Calculated properties

C8H8ClNO6 (P-1) by PET-MAD-S 1.6+D3(BJ) (machine-learned potential) => average volume per atom 9.9 Å³ per atom [experimental value: volume 10.37 Å³/atom (223 K, diffraction)]
NbV2Si (Ama2), +1% biaxial strain in the (100) plane by hybrid DFT (HSE06) => average volume per atom 14.1 Å³ per atom
antiperovskite Li3SeH, +0.5% biaxial strain in the (111) plane by DFT (r2SCAN) => average volume per atom 12.1 Å³ per atom
cubic perovskite AlBiO3 (Pm-3m) by DFT (r2SCAN) => average volume per atom 10.6 Å³ per atom
Ti3NbRu3Co (P4mm) by DFT-PBEsol => average volume per atom 14.1 Å³ per atom
Ta2W5 (C2/m), +3% biaxial strain in the (001) plane by DFT-PBEsol => average volume per atom 16.7 Å³ per atom
orthorhombic CHN (Imm2) by r2SCAN+D3(BJ) (remark: doubtful: two programs disagree under rVV10) => average volume per atom 12.8 Å³ per atom
Rh2ZnPdBi8 (Pmmm) by DFT (r2SCAN) => average volume per atom 26.1 Å³ per atom
V4Pt (Fmmm), at 12 GPa by r2SCAN-L => average volume per atom 13.2 Å³ per atom
ordered AlSb0.25As0.75 (Amm2) by DFT-PBEsol => average volume per atom 24.5 Å³ per atom
BaPbHgO2I2 (Cm) by DFT-PBEsol => average volume per atom 26.7 Å³ per atom
rock-salt barium monosulfide (Fm-3m) by DFT-PBEsol => average volume per atom 32.0 Å³ per atom [experimental value: volume 32.58 Å³/atom (diffraction)]
Au2Zn3Ga3 (R32) by PET-OMAD-S (machine-learned potential) => average volume per atom 15.7 Å³ per atom
YSc4AlN6 (P3m1) by DFT-PBEsol => average volume per atom 11.2 Å³ per atom
Y3N2 (R-3m) by DFT-PBEsol => average volume per atom 18.0 Å³ per atom
Mg2Zn3Se5 (Imm2) by hybrid DFT (HSE06) => average volume per atom 24.3 Å³ per atom